DFT results

Crystal & Space group & Case & Functional & Remark & Result & measured \\
\hline
ordered ScP0.25Sb0.75 & Cmmm, No. 65 & - & PBEsol & - & V/N 22.8 Å³ per atom & - \\
MoRu & Pm-3m & - & PET-OMat-S (machine-learned potential) & - & V/N 15.1 Å³ per atom & - \\
GaMn2V & P4/mmm, No. 123 & - & r2SCAN & doubtful & electronic density of states near the Fermi level (within about 0.4 eV) 0.358 states/eV per atom; spin polarization near the Fermi level 35.41 %; highest Γ-point phonon frequency of the simulation cell 291.8 cm-1; largest local spin magnetic moment μ_spin 3.347 μB & GaMn2V (Fm-3m): ordered moment 1.28 μB (for Mn, with roughly 8% anti-site disorder, at 6 K, by neutron diffraction) \\
LiLaAg2P2 & P-3m1 & - & MACE-MPA-0 (machine-learned potential) & - & bulk modulus B 77 GPa & - \\
Cd2Na2F4BrCl & I4mm, No. 107 & - & vdW-DF3-opt2 & - & enthalpy of formation -2.11 eV/atom & - \\
Mn2AlGe & I4mm & +2% uniaxial strain along [110] & r2SCAN & - & mean magnitude of the group velocity on the Fermi surface 2.034 10⁵ m/s; strain energy 4.195 meV atom⁻¹; uniaxial stress (+ tensile, − compressive) 5.101 GPa & - \\
HfSc2O2 & Immm, No. 71 & lattice parameters set to Sc2HfN2 values & PBEsol & - & minimum optical phonon frequency ω_min at the Γ point (imaginary modes negative) 136.7 cm-1 & - \\
AlCuSiSe4 & I-4, No. 82 & - & PBEsol & - & single-crystal elastic constant C33 72.03 GPa; single-crystal elastic constant C44 37.90 GPa; Poisson's ratio (Hill) 0.244; aggregate compressional wave velocity VP 4.300 km s⁻¹; transverse elastic wave velocity in the polycrystal 2.502 km s⁻¹; θD from the mean sound velocity 295.0 K & - \\
PbNi5 & Cmmm, No. 65 & lattice parameters set to Ni5Ge values & rev-vdW-DF2 & - & electronic density of states near the Fermi level (within about 0.2 eV) 1.213 states/eV per atom & - \\
ZnAgPdCa & R3m, No. 160 & - & HSE06 & - & electronic density of states near the Fermi level (within about 0.2 eV) 0.336 states/eV per atom; mean magnitude of the group velocity on the Fermi surface 9.758 10⁵ m/s & - \\
WPt2Co & Cmmm & - & HSE06 & - & calculated bandgap energy 0.00 eV & - \\
Au2RbCsCl2F4 & Cm, No. 8 & - & HSE03 & doubtful: it includes the strain energy of another functional's geometry & CsAuClF2–RbAuClF2 mixing energy (C2/m endmembers as reference) 1.249 meV atom⁻¹ & - \\
Zr3C2N & P-3m1, No. 164 & - & HSE06 & - & electronic density of states near the Fermi level (within about 0.2 eV) 0.139 states/eV per atom; modulus of rigidity (Hill average) 189.5 GPa; Hill-averaged Young's modulus 453.3 GPa; single-crystal elastic constant C11 501.8 GPa; single-crystal elastic constant C12 124.0 GPa; single-crystal elastic constant C13 123.8 GPa & - \\
InPdTi2 & P4/mmm, No. 123 & - & SevenNet-l3i5 (machine-learned potential) & - & bulk modulus B 127 GPa & - \\
ordered In0.8Al0.2P & Imm2, No. 44 & - & r2SCAN & - & enthalpy of formation -0.44 eV/atom & - \\
ZnPb3Se3Te & R3m, No. 160 & lattice parameters set to Pb3CdSe3Te values & HSE06 & - & minimum optical phonon frequency ω_min at the Γ point (imaginary modes negative) -33.00 cm-1 & - \\